DFT results

## delafossite CuScO2 (R-3m), at 6 GPa
DFT (PBEsol) results
average volume per atom: 12.2 Å³/atom
measured: CuScO2 (R-3m) at ambient pressure: volume = 12.75 Å³/atom (diffraction)

## Cs$_{2}$LiBiI$_{6}$ (P4/mmm)
HSE06@PBE results
theoretical minimum direct energy gap: 0.870 eV

## SnSi2O6 (C222), at 2.5 GPa
DFT-LDA results
theoretical minimum direct energy gap: 3.427 eV

## MgCrO4 (Cmcm), +2% uniaxial strain along [001]
PET-OMAD-S (machine-learned potential) results
strain-induced change in total energy: 1.204 meV per atom
uniaxial stress (tension positive): 1.559 GPa